| Formula | Symmetry | Functional | Result | measured |
|---|---|---|---|---|
| C-type Y2O3 | - | LAK | isotropic modulus of rigidity 66.0 GPa; polycrystalline Young's modulus E 172 GPa; isotropic Poisson's ratio 0.303; elastic tensor component C11 219 GPa; elastic tensor component C12 108 GPa; elastic tensor component C13 108 GPa | shear modulus = 66.3 GPa (cubic), Young's modulus = 174 GPa (ceramic), Poisson's ratio = 0.295 (293 K), C11 = 223.6 GPa (single crystal, 295 K, Brillouin spectroscopy), C12 = 112.4 GPa (single crystal, 295 K, Brillouin spectroscopy) |
| MoB-type WB | - | r2SCAN+rVV10 | isotropic modulus of rigidity 225 GPa; polycrystalline Young's modulus E 561 GPa; isotropic Poisson's ratio 0.246; elastic tensor component C11 606 GPa; elastic tensor component C12 246 GPa; elastic tensor component C13 243 GPa | WB (β, orthorhombic Bf CrB-type, Cmcm): Young's modulus = 608 GPa |
| NaCl-type YbP | - | PBE+D3 | isotropic modulus of rigidity 43.8 GPa; polycrystalline Young's modulus E 109 GPa; isotropic Poisson's ratio 0.248; elastic tensor component C11 193 GPa; elastic tensor component C12 11.9 GPa; elastic tensor component C13 11.9 GPa | C11 = 270.3 GPa (NaCl structure, single crystal, Brillouin scattering), C12 = 150.4 GPa (NaCl structure, single crystal, Brillouin scattering) |
| A-La2O3 | - | B3LYP | isotropic modulus of rigidity 36.4 GPa; polycrystalline Young's modulus E 99.0 GPa; isotropic Poisson's ratio 0.359; elastic tensor component C11 202 GPa; elastic tensor component C12 118 GPa; elastic tensor component C13 77.5 GPa | - |
| L12 FeNi3 | Pm-3m | revPBE | isotropic modulus of rigidity 91.8 GPa; polycrystalline Young's modulus E 236 GPa; isotropic Poisson's ratio 0.284; elastic tensor component C11 260 GPa; elastic tensor component C12 143 GPa; elastic tensor component C13 143 GPa | C11 = 246 GPa (298 K), C12 = 148 GPa (298 K) |
| rock-salt TiN | Fm-3m | PBE0 | isotropic modulus of rigidity 208 GPa; polycrystalline Young's modulus E 511 GPa; isotropic Poisson's ratio 0.230; elastic tensor component C11 641 GPa; elastic tensor component C12 154 GPa; elastic tensor component C13 154 GPa | shear modulus = 210 GPa (polycrystal, 298 K), Young's modulus = 450 GPa (298 K), Poisson's ratio = 0.19 (polycrystal, 298 K), C11 = 625 GPa (cubic), C12 = 171 GPa (cubic) |
| matlockite-type BaClF | P4/nmm | r²SCAN | isotropic modulus of rigidity 20.8 GPa; polycrystalline Young's modulus E 54.3 GPa; isotropic Poisson's ratio 0.306; elastic tensor component C11 77.0 GPa; elastic tensor component C12 26.0 GPa; elastic tensor component C13 37.1 GPa | C11 = 71.9 GPa (sound velocities), C12 = 28.2 GPa (sound velocities), C13 = 31.9 GPa (sound velocities) |
| cubic SrF2 | Fm-3m | rVV10 | isotropic modulus of rigidity 33.4 GPa; polycrystalline Young's modulus E 86.8 GPa; isotropic Poisson's ratio 0.301; elastic tensor component C11 123 GPa; elastic tensor component C12 47.8 GPa; elastic tensor component C13 47.8 GPa | shear modulus = 34.6 GPa (fluorite, single crystal), Young's modulus = 89.8 GPa (260 K, Hill average of single-crystal elastic constants), Poisson's ratio = 0.287 (300 K, Hill average of single-crystal elastic constants), C11 = 123.5 GPa (fluorite, single crystal, 300 K, ultrasonic), C12 = 44.63 GPa (single crystal, 300 K) |
| Rb2CuCl4 | Cmce | MS2 | isotropic modulus of rigidity 8.44 GPa; polycrystalline Young's modulus E 21.8 GPa; isotropic Poisson's ratio 0.292; elastic tensor component C11 41.5 GPa; elastic tensor component C12 11.1 GPa; elastic tensor component C13 11.1 GPa | - |
| Ta | Im-3m | r2SCAN+D4 | isotropic modulus of rigidity 67.2 GPa; polycrystalline Young's modulus E 182 GPa; isotropic Poisson's ratio 0.353; elastic tensor component C11 278 GPa; elastic tensor component C12 169 GPa; elastic tensor component C13 169 GPa | shear modulus = 69.2 GPa (bcc, polycrystal, 298 K), Young's modulus = 180 GPa (grade Ta-GS), Poisson's ratio = 0.35 (annealed), C11 = 267 GPa (bcc, single crystal, 298 K), C12 = 160.8 GPa (single crystal, 300 K) |
| hexagonal CdS | - | BLYP | isotropic modulus of rigidity 17.6 GPa; polycrystalline Young's modulus E 46.9 GPa; isotropic Poisson's ratio 0.331; elastic tensor component C11 71.3 GPa; elastic tensor component C12 37.2 GPa; elastic tensor component C13 29.9 GPa | shear modulus = 15 GPa, Young's modulus = 45 GPa, Poisson's ratio = 0.364 (isotropic average of measured elastic constants), C11 = 84.2 GPa (hexagonal (6mm), single crystal), C12 = 54.6 GPa (hexagonal, single crystal, 298 K), C13 = 51 GPa |
| hP12-WB2 | P63/mmc | revTPSS | isotropic modulus of rigidity 240 GPa; polycrystalline Young's modulus E 584 GPa; isotropic Poisson's ratio 0.215; elastic tensor component C11 623 GPa; elastic tensor component C12 156 GPa; elastic tensor component C13 202 GPa | - |
| uvarovite (Ca3Cr2Si3O12) | - | r2SCAN+D4 | isotropic modulus of rigidity 96.9 GPa; polycrystalline Young's modulus E 243 GPa; isotropic Poisson's ratio 0.254; elastic tensor component C11 316 GPa; elastic tensor component C12 88.6 GPa; elastic tensor component C13 88.6 GPa | shear modulus = 92 GPa (uvarovite garnet), C11 = 304 GPa (uvarovite, garnet, single crystal, 298 K), C12 = 91 GPa (uvarovite, garnet, single crystal, 298 K) |
| YNi2B2C | I4/mmm | GGA-PBE | isotropic modulus of rigidity 75.0 GPa; polycrystalline Young's modulus E 198 GPa; isotropic Poisson's ratio 0.320; elastic tensor component C11 280 GPa; elastic tensor component C12 136 GPa; elastic tensor component C13 138 GPa | C11 = 284 GPa (300 K, time of flight), C12 = 145 GPa (300 K, time of flight), C13 = 125 GPa (300 K, ultrasound) |
| gamma-CuI | F-43m | revTPSS | isotropic modulus of rigidity 14.6 GPa; polycrystalline Young's modulus E 39.3 GPa; isotropic Poisson's ratio 0.348; elastic tensor component C11 54.4 GPa; elastic tensor component C12 37.6 GPa; elastic tensor component C13 37.6 GPa | C11 = 45.1 GPa (sphalerite), C12 = 30.7 GPa (sphalerite) |
| chalcopyrite AgGaS2 | - | SCAN | isotropic modulus of rigidity 20.1 GPa; polycrystalline Young's modulus E 54.9 GPa; isotropic Poisson's ratio 0.369; elastic tensor component C11 90.3 GPa; elastic tensor component C12 63.2 GPa; elastic tensor component C13 60.6 GPa | shear modulus = 19 GPa, Young's modulus = 52 GPa, Poisson's ratio = 0.37, C11 = 87.9 GPa (chalcopyrite, Brillouin scattering), C12 = 58.4 GPa (tetragonal, single crystal, 298 K), C13 = 59.6 GPa (average of published measurements) |
| rhombohedral LaAlO3 | R-3c | optB88-vdW | isotropic modulus of rigidity 97.1 GPa; polycrystalline Young's modulus E 249 GPa; isotropic Poisson's ratio 0.283; elastic tensor component C11 330 GPa; elastic tensor component C12 143 GPa; elastic tensor component C13 99.9 GPa | C11 = 337 GPa (Brillouin scattering and ultrasound), C12 = 151 GPa (Brillouin scattering and ultrasound), C13 = 93 GPa (Brillouin scattering and ultrasound) |
| tetragonal LiYF4 | - | rev-vdW-DF2 | isotropic modulus of rigidity 32.6 GPa; polycrystalline Young's modulus E 86.5 GPa; isotropic Poisson's ratio 0.326; elastic tensor component C11 119 GPa; elastic tensor component C12 55.8 GPa; elastic tensor component C13 60.6 GPa | shear modulus = 32 GPa, Young's modulus = 75 GPa, Poisson's ratio = 0.32, C11 = 121 GPa (ultrasonic), C12 = 60.9 GPa (tetragonal, single crystal, 298 K), C13 = 52.6 GPa (single crystal) |
| ceria (CeO2) | - | r2SCANh | isotropic modulus of rigidity 81.5 GPa; polycrystalline Young's modulus E 216 GPa; isotropic Poisson's ratio 0.323; elastic tensor component C11 388 GPa; elastic tensor component C12 110 GPa; elastic tensor component C13 110 GPa | shear modulus = 82.7 GPa (cubic fluorite, ceramic, ultrasonic shear sound speed and XRD density), Young's modulus = 200 GPa (ceramic, 297 K), Poisson's ratio = 0.3 (fluorite, 298 K), C11 = 403 GPa (fluorite, single crystal, 298 K), C12 = 105 GPa (Brillouin scattering) |
| KI | Fm-3m | RPBE | isotropic modulus of rigidity 4.82 GPa; polycrystalline Young's modulus E 12.1 GPa; isotropic Poisson's ratio 0.257; elastic tensor component C11 17.1 GPa; elastic tensor component C12 3.9 GPa; elastic tensor component C13 3.9 GPa | shear modulus = 5.96 GPa (NaCl structure, polycrystal, 298 K, Voigt-Reuss-Hill average of single-crystal constants, from single-crystal elastic constants), Young's modulus = 14 GPa, Poisson's ratio = 0.265 (298.15 K), C11 = 26.7 GPa (adiabatic), C12 = 4.3 GPa (cubic, single crystal, 298 K) |
| α-quartz-type GaAsO4 | - | PBE0 | isotropic modulus of rigidity 24.2 GPa; polycrystalline Young's modulus E 58.8 GPa; isotropic Poisson's ratio 0.217; elastic tensor component C11 54.6 GPa; elastic tensor component C12 18.2 GPa; elastic tensor component C13 21.5 GPa | C11 = 59.3 GPa (by Brillouin spectroscopy, on a single crystal), C12 = 21.1 GPa (single crystal, Brillouin spectroscopy) |
| spinel ZnFe2O4 | Fd-3m | r2SCAN+D3 | isotropic modulus of rigidity 70.5 GPa; polycrystalline Young's modulus E 188 GPa; isotropic Poisson's ratio 0.332; elastic tensor component C11 251 GPa; elastic tensor component C12 154 GPa; elastic tensor component C13 154 GPa | shear modulus = 62.5 GPa (single crystal, Hill average of ultrasonic elastic constants of Watanabe et al.), C11 = 250.5 GPa (ultrasonic phase comparison), C12 = 148.4 GPa (ultrasonic phase comparison) |
| A15 Cr3Si | - | AM05 | isotropic modulus of rigidity 170 GPa; polycrystalline Young's modulus E 422 GPa; isotropic Poisson's ratio 0.238; elastic tensor component C11 524 GPa; elastic tensor component C12 140 GPa; elastic tensor component C13 140 GPa | shear modulus = 137 GPa, Young's modulus = 351 GPa, Poisson's ratio = 0.286, C11 = 416 GPa, C12 = 98.7 GPa |
| Mn5Si3O12 garnet | - | rVV10 | isotropic modulus of rigidity 49.6 GPa; polycrystalline Young's modulus E 133 GPa; isotropic Poisson's ratio 0.342 | - |